{"compound": "barium niobium tungsten oxide Ba₄Nb₂WO₁₂", "space_group": "R3m", "method": "DFT (r2SCAN)", "average volume per atom [Å³ per atom]": 14.3}
{"compound": "tungsten dinitride", "space_group": "P3̄m1", "measured": "WN2 (R-3m): volume = 13.18 Å³/atom (diffraction)", "method": "DFT-PBE", "average volume per atom [Å³ per atom]": 15.1}
{"compound": "lithium iron fluoride LiFe₂F₆", "space_group": "P4₂nm", "system": "element: Fe", "method": "r²SCAN+U+V", "mean U_LR (r2SCAN) [eV]": 5.03, "mean linear-response V (metal–ligand, r2SCAN) [eV]": 0.86}
{"compound": "iron antimonate", "space_group": "Pnc2", "method": "r²SCAN+U", "largest local moment [μ_B]": 3.98, "saturation magnetization [T]": 0.00, "ferromagnetic stabilization energy relative to the lowest competing magnetic order [meV per magnetic atom]": -82}
{"compound": "BeZnB4C4", "space_group": "Pm", "method": "DFT (r2SCAN)", "calculated density [g/cm³]": 3.13, "energy relative to the most stable decomposition products [meV per atom]": 84, "E_coh [eV atom⁻¹]": 6.07}
{"compound": "Sr9FeO10", "space_group": "C2/m", "method": "r²SCAN+U", "ΔH_f [eV atom⁻¹]": -2.86}
{"compound": "iron cobalt boride FeCo₂B", "space_group": "Pmc2₁", "method": "DFT-PBE", "average volume per atom [Å³ per atom]": 9.5}
{"compound": "potassium hexafluoroaurate", "space_group": "R3̄", "method": "DFT (r2SCAN)", "calculated density [g/cm³]": 4.98, "energy relative to the most stable decomposition products [meV per atom]": -124, "E_coh [eV atom⁻¹]": 2.89}
{"compound": "Ba-Ag-Sn compound BaAgSn", "space_group": "P6₃/mmc", "method": "DFT (r2SCAN)", "ΔH_f [eV atom⁻¹]": -0.53}
{"compound": "thallium barium oxide Tl₂BaO₄", "space_group": "Fd3̄m", "method": "DFT (r2SCAN)", "average volume per atom [Å³ per atom]": 17.6}
{"compound": "Rb₂Mn₂HF₅", "space_group": "Cm", "method": "r²SCAN+U", "total magnetic moment per atom [Bohr magnetons per atom]": 0.00}
{"compound": "lithium palladium platinum oxide Li₂Pd₂PtO₇", "space_group": "C2/m", "method": "DFT (r2SCAN)", "Bader charge on O [e]": -0.91}